With HSE06, we obtain for Be2Hf in #191 (+2.25% uniaxial deformation along [11-20]) a calculated band gap of 0.00 eV.
With HSE06+D3(BJ), we obtain for C2H9N4O4As in #9 (at a pressure of 0.5 GPa) a calculated band gap of 6.45 eV.
With HISS, we obtain for Cr3Te4 in #148 a calculated band gap of 0.00 eV.
With v2-sregTM, we obtain for MnPd2Ga in #139 a calculated band gap of 0.00 eV.
Calculations on MgB2GeO6 in #148 (at a pressure of 8 GPa) with DD-PBE0 yield a calculated band gap of 8.16 eV.
Calculations on Na2CuPS4 in I-42m with DSH yield a calculated band gap of 3.09 eV.
With HSE06, we obtain for Ag9Al5In in #146 a calculated band gap of 0.00 eV.
With HSE06, we obtain for FeOBr (iron oxybromide) in #13 a calculated band gap of 2.60 eV.
Calculations on Cu4Hf2Se5S in Pm with HSE06 yield a calculated band gap of 1.10 eV.
Calculations on Ba5Ga5Sn in P-6m2 (+3.6% biaxial strain in the (0001) plane) with r²SCAN yield a calculated band gap of 0.00 eV.
With r²SCAN, we obtain for Mg3BN3 (magnesium boron nitride) in #123 a calculated band gap of 0.63 eV.
With HSE06, we obtain for MnAl in Pm-3m (-0.5% biaxial strain in the (110) plane) a calculated band gap of 0.00 eV.
With GW (G₀W₀@HSE06), we obtain for Cs2Ag2HfS4 in #21 (using the Cs2Na2HfS4 cell parameters) a calculated band gap of 3.31 eV.
Calculations on face-centered cubic argon with HSE06+D3 yield a calculated band gap of 10.17 eV. Measurements on it find a band gap of 14.16 eV (solid, 4.2 K, exciton absorption series limit).
With r²SCAN, we obtain for NaLiMgZrSe4 in #10 (-1.5% uniaxial deformation along [100]) a calculated band gap of 0.82 eV.
With PBEsol, we obtain for Ag2Ni5 in #139 a calculated band gap of 0.00 eV.
Calculations on GeSe2 (germanium diselenide) in #122 (using the GeS2 cell parameters) with HSE06 yield a calculated band gap of 2.15 eV. Experimentally, unstrained GeSe2 (P21/c) has a band gap of 2.74 eV (at an unstated temperature).
Calculations on Cu2GaInO4 in P-3m1 with LDA yield a calculated band gap of 0.48 eV.
Calculations on In2Ge3S3Te3 in #160 with MS1 yield a calculated band gap of 0.00 eV.
Calculations on CsPbBr3 (cesium lead bromide) in #63 with WC yield a calculated band gap of 2.73 eV.
With DSH, we obtain for CH3N3O2Se in #2 (at a pressure of 2 GPa) a calculated band gap of 6.89 eV.
Calculations on ordered HfSe1.25S0.75 in #6 (Pm-type order, 46% pairs of dissimilar atoms) with rVV10 yield a calculated band gap of 0.47 eV.
With HSE03, we obtain for GdPd2Si2 in #139 (-3% uniaxial deformation along [001]) a calculated band gap of 0.00 eV.
Calculations on Mg2Si (magnesium silicide) in #62 (at a pressure of 4 GPa) with PBEsol yield a calculated band gap of 0.00 eV. Experiment gives Mg2Si (antifluorite, Fm-3m) at ambient pressure a band gap of 0.77 eV (0 K).
Calculations on BaIr2BAs in #107 with HSE06 yield a calculated band gap of 0.00 eV.
Calculations on Sr2CaBr6 in C2/m (-1.5% uniaxial strain along [001]) with r²SCAN+D3(BJ) yield a calculated band gap of 4.89 eV.
With TASK, we obtain for magnesium metasilicate ilmenite ((11-20)-plane biaxial strain: +3%) a calculated band gap of 8.28 eV. Experimentally, unstrained MgSiO3 (enstatite, Pbca) has a band gap of 8.8 eV (300 K, normal-incidence specular reflectance).
Calculations on SrLuAgSSe2 in Cmcm (on the lattice of SrScAgSSe2) with HSE06 yield a calculated band gap of 2.24 eV.
With HSE06, we obtain for ZrMoSi2C4 in #156 (P3m1-type order, 30% pairs of dissimilar atoms) a calculated band gap of 0.00 eV.
Calculations on Bi4Se3Te3 in R-3m with LDA yield a calculated band gap of 0.29 eV.
Calculations on KNaSrCaI6 in R3 (+1% uniaxial strain along [11-20]) with HSE06 yield a calculated band gap of 5.18 eV.
Calculations on Sc5GaAs6 in P4/mmm with AM05 yield a calculated band gap of 0.00 eV.